Computed values

## CdZn2SSe2 (I-4m2)
PBEsol results
formation energy per atom: -0.65 eV/atom

## BGaP2 (R3m)
LDA results
electron effective mass m*: 0.31 mₑ

## zincblende cadmium selenide (F-43m), +2.4% (111) biaxial strain, out-of-plane dimension fixed
PBEsol results
energy difference ΔE with respect to the unstrained lattice: 10.44 meV atom⁻¹
⟨σ∥⟩ (tension positive): 2.587 GPa

## CoNi3Al4 (Im-3m)
PET-OMat-S (machine-learned potential) results
volume: 11.9 Å³ per atom

## NbSiAs (P4/nmm), -1.2% (001) biaxial strain
PBEsol results
perpendicular strain ε⊥ along the (001) normal: 0.611 %

## lonsdaleite silicon, [11-20] axis strained uniaxially by +2.4%
PBEsol results
energy difference ΔE with respect to the unstrained lattice: 5.670 meV atom⁻¹
σ_uniaxial (tensile > 0): 3.677 GPa

## Ag2Ga3 (P-3m1)
PET-OMat-S (machine-learned potential) results
formation energy per atom: 0.04 eV/atom

## TiAu2Al (Fm-3m)
PET-OMAD-S (machine-learned potential) results
VRH shear modulus G: 27.93 GPa
E_Hill: 78.66 GPa
elastic constant C11: 154.6 GPa
elastic constant C12: 137.2 GPa
elastic constant C44: 57.66 GPa
Voigt-Reuss-Hill Poisson ratio ν_VRH: 0.408

## beryllium (Be) (P63/mmc), -0.75% (10-10) biaxial strain
PBE results
calculated energy gap: 0.00 eV
experimental value: unstrained Be (P63/mmc): band gap = 0 eV (a metal, no gap)

## LiBGeO4 (I-4)
PBEsol results
a: 4.513 angstrom
c-axis length: 6.900 angstrom
volumetric mass density: 3.649 g/cm^3
mean nearest-neighbor separation: 1.591 angstrom
experimental value: a = 4.502, c = 6.901 Å (diffraction)

## TaW2 (I4/mmm)
EAM (force field) results
frequency of the lowest Γ-point optical mode (negative values denote imaginary frequencies): 145.0 1/cm

## antifluorite beryllium carbide, +0.8% (001) biaxial strain
PBEsol on HSE06 bands+SOC results
remark: doubtful
electron drift mobility at 300 K, perpendicular to the strain plane: 962.9 cm² V⁻¹ s⁻¹

## calcium cyanamide (CaCN2) (R-3m)
PBEsol results
volume: 14.3 Å³ per atom
experimental value: volume = 14.54 Å³/atom (diffraction)

## BaAlGeH (P3m1), +0.8% uniaxial strain along [0001]
r2SCAN results
calculated minimum direct band gap: 1.461 eV

## LaAuGe (P63mc)
PBE results
formation energy per atom: -0.90 eV/atom

## wurtzite zinc(II) oxide (P63mc), -1.5% (0001) biaxial strain
RPBE results
energy difference ΔE with respect to the unstrained lattice: 3.244 meV atom⁻¹
⟨σ∥⟩ (tension positive): -2.984 GPa

## cubic barium fluoride
RPBE results
electron effective mass m*: 0.49 mₑ

## ordered Sc0.5In0.5N (P-4m2), -0.5% (001) biaxial strain
rSCAN results
directionally averaged hole effective mass (harmonic mean): 1.101 mₑ
energy difference ΔE with respect to the unstrained lattice: 0.275 meV atom⁻¹
⟨σ∥⟩ (tension positive): -0.761 GPa

## KCdSb (P4/nmm)
PET-OMAD-S (machine-learned potential) results
elastic constant C44: 10.28 GPa
Voigt-Reuss-Hill Poisson ratio ν_VRH: 0.264
polycrystalline longitudinal sound velocity: 2.858 km s⁻¹
aggregate shear-wave velocity VS: 1.619 km s⁻¹
θD^el: 170.7 K
experimental value: longitudinal speed of sound = 2.688 km/s (tetragonal, ceramic, 300 K, ultrasonic echometer), transverse speed of sound = 1.565 km/s (tetragonal, ceramic, 300 K, ultrasonic echometer)

## Ti2AlN (P63/mmc), at 15 GPa
PBEsol results
density of states N(E) averaged over approximately EF ± 0.2 eV: 0.426 states/eV per atom

## 3C-silicon carbide, [110] axis strained uniaxially by -1%
GFN1-xTB (tight binding) results
directionally averaged hole effective mass (harmonic mean): 0.726 mₑ
energy difference ΔE with respect to the unstrained lattice: 1.245 meV atom⁻¹
σ_uniaxial (tensile > 0): -3.566 GPa
experimental value: unstrained SiC (3C, F-43m): hole mass = 0.45 m_e

## face-centered cubic platinum, +3% (001) biaxial strain
EAM (force field) results
energy difference ΔE with respect to the unstrained lattice: 5.000 meV atom⁻¹
⟨σ∥⟩ (tension positive): 1.471 GPa

## tantalum diarsenide (TaAs2) (I4/mmm)
PET-OMAD-S (machine-learned potential) results
bulk modulus B0: 144 GPa

## VAl2 (P6/mmm)
PET-OMat-S (machine-learned potential) results
volume: 14.8 Å³ per atom